Formula & Symmetry & Case & Functional & Remark & Result & measured \\
\hline
Y$_2$Fe$_{14}$B & P4$_2$/mnm & - & hybrid DFT (HSE06) & - & ΔH$_f$ -0.06 eV/atom & - \\
Ce$_3$Ga$_3$Ge$_2$O$_{10}$S$_3$ & P$\bar{6}$2c & - & vdW-DF-cx & - & a-axis length 10.078 Å; unit cell dimension c 7.348 Å & - \\
CoBr$_2$ & P$\bar{3}$m1 & - & PBE0 & - & mean atomic volume 28.6 A^3/atom & - \\
Cr$_2$O$_3$ & R$\bar{3}$c & - & DFT (r2SCAN) & - & shear modulus of a randomly oriented polycrystal 118 GPa; tensile modulus (isotropic) 303 GPa; effective isotropic Poisson ratio 0.284; c$_{11}$ 366 GPa; c$_{12}$ 151 GPa; c$_{13}$ 179 GPa & shear modulus = 123.2 GPa (eskolaite, single crystal, 298 K, isotropic average), Young's modulus = 314 GPa (experimental value quoted through Pina et al.), Poisson's ratio = 0.266 (isotropic average of measured elastic constants), C11 = 374 GPa (single crystal), C12 = 148 GPa (eskolaite, 298 K), C13 = 175 GPa (single crystal) \\
rock-salt NaF & - & - & OFR2 & - & computed energy band gap 6.43 eV & band gap = 11.5 eV \\
rock-salt RbI & Fm-3m & - & PET-OMAD, harmonic, on a structure that the potential relaxed and DFT didn't & without LO-TO splitting & highest Γ-point phonon frequency 69 cm^-1 & RbI (Fm-3m): highest zone-centre phonon = 76 cm⁻¹ (film, far-infrared transmission) \\
Ca$_4$Al$_6$WO$_{16}$ & I$\bar{4}$3m & - & vdW-DF3-opt2 & - & bulk modulus 85 GPa & Ca4Al6WO16 (sodalite type): bulk modulus = 59 GPa \\
zinc-blende GaP & F-43m & - & RPBE & - & mean atomic volume 21.4 A^3/atom & volume = 20.24 Å³/atom (diffraction) \\
CaAlSiN3 & Cc & - & SCAN & - & a-axis length 9.830 Å; b-axis length 5.637 Å; unit cell dimension c 5.031 Å; lattice parameter β 90.12 degrees & - \\
YbP & Fm$\bar{3}$m & - & PBE+D3 & - & c$_{33}$ 193 GPa; c$_{44}$ 25.6 GPa; c$_{66}$ 25.6 GPa & C44 = 62 GPa (NaCl structure, single crystal, Brillouin scattering) \\
YFe3 & R-3m & - & optB86b-vdW & - & Y spin magnetic moment m$_s$ 0.26 Bohr magnetons; Fe spin magnetic moment m$_s$ 2.12 Bohr magnetons & ordered moment = 1.77 μB (polycrystal, for Fe, 2 K, mean over Fe sites) \\
Ba4Ga4SnSe12 & P-421c & on the r2SCAN+rVV10 structure & r2SCAN0 & - & computed smallest valence-to-conduction band separation at the same k-point 3.36 eV & band gap = 2.16 eV (tetragonal) \\
tetragonal TlSe & - & - & hybrid DFT (HSE06) & - & mean atomic volume 29.7 A^3/atom & volume = 28.02 Å³/atom (diffraction) \\
Sm$_4$GaSbS$_9$ & Aea2 & - & DFT-PBEsol & - & a-axis length 13.543 Å; b-axis length 13.826 Å; unit cell dimension c 14.142 Å & a = 13.64, b = 13.983, c = 14.166 Å (293 K, diffraction, on the paper's own axes) \\
MgFe$_2$O$_4$ & Imma & - & HSE06+D3 & D3 may have made this false & Fe spin magnetic moment m$_s$ 3.97 Bohr magnetons & MgFe2O4 (spinel, Fd-3m): ordered moment = 2.48 μB (for Fe, Fe3+ on octahedral B site, 14 mol% Mg on A sites, neutron diffraction) \\
CsCl-type HoRh & - & - & DFT-PBEsol & - & a-axis length 3.355 Å & a = 3.387 Å (CsCl type) \\